First-principles data

tetragonal bismuth arsenate (BiAsO$_4$) (I4$_1$/a, no. 88), under biaxial strain of -1.5% in the (110) plane by LDA => average volume per atom 12 A^3/atom [expt.: unstrained BiAsO4 (I41/a): volume = 12.58 Å³/atom (diffraction)]
orthorhombic Ta$_3$W$_2$Mo (Cmm2, no. 35) by MACE-MPA-0 (machine-learned potential) => isotropic shear modulus μ (Hill approximation) 88.36 GPa, VRH-averaged elastic modulus E 239.8 GPa, Poisson's ratio (Hill) 0.357, longitudinal acoustic velocity (polycrystalline average) 4.926 km s⁻¹, polycrystalline shear wave velocity 2.324 km s⁻¹, θ$_D$^el 302.6 K
rhombohedral zirconium diselenide (ZrSe$_2$) (R-3m, no. 166) by r2SCAN0 => calculated energy gap 1.8 eV [expt.: ZrSe2 (P-3m1): optical gap = 1.2 eV (nominal composition, actually Se-deficient, optical measurements)]
Ti3W2Ru (P4/mmm) by SevenNet-0 (machine-learned potential) => bulk modulus B 216 GPa
alpha-molybdenum ditelluride, [11-20], [0001] shear strain component = +3.6% by rVV10 (remark: without LO-TO splitting) => highest phonon wavenumber at q = 0 (without LO–TO splitting) 273 1/cm [expt.: unstrained MoTe2 (P63/mmc): highest zone-centre phonon = 290 cm⁻¹ (micro-Raman)]
Hf2Ti2Se5S3 (P1) by TPSS (remark: doubtful: it includes the strain energy of another functional's geometry) => energy of mixing ΔE$_{mix}$ (reference states: HfTiS$_4$ and HfTiSe$_4$, both in space group C2/c) 1.900 meV per atom
La2Ni3Ge (R-3m) by PBEsol => average volume per atom 17 A^3/atom
Nb2V3Al (R-3m), +2.4% biaxial strain in the (11-20) plane, other dimensions held by HSE12s => calculated energy gap 0.0 eV
Si7C (I-42m), at 10 GPa by r²SCAN => cell length a 5.048 Å, unit cell dimension c 9.995 Å, crystal density 2.720 g/cc, average nearest-neighbor distance 2.044 Å, shortest Si nearest-neighbour distance 1.897 Å, longest Si–X distance (X = first-shell neighbor) 2.338 Å
tetragonal BaCaZn (P4/mmm, no. 123) by HSE06 (remark: doubtful: it includes the strain energy of another functional's geometry) => formation energy per atom -0.1 eV/atom
orthorhombic SrAu$_2$PdGe (Imm2, no. 44) by r²SCAN => crystal density 10.41 g/cc, average nearest-neighbor distance 2.656 Å, cell length a 4.253 Å, b-axis length 4.458 Å, unit cell dimension c 11.11 Å, mean distance between the palladium site and the 4 closest atoms 2.661 Å
WAlO4 (Cmmm), -1.5% uniaxial strain along [001] by HSE06 => lowest Γ-point phonon frequency excluding acoustic modes (imaginary reported as negative) 164.9 1/cm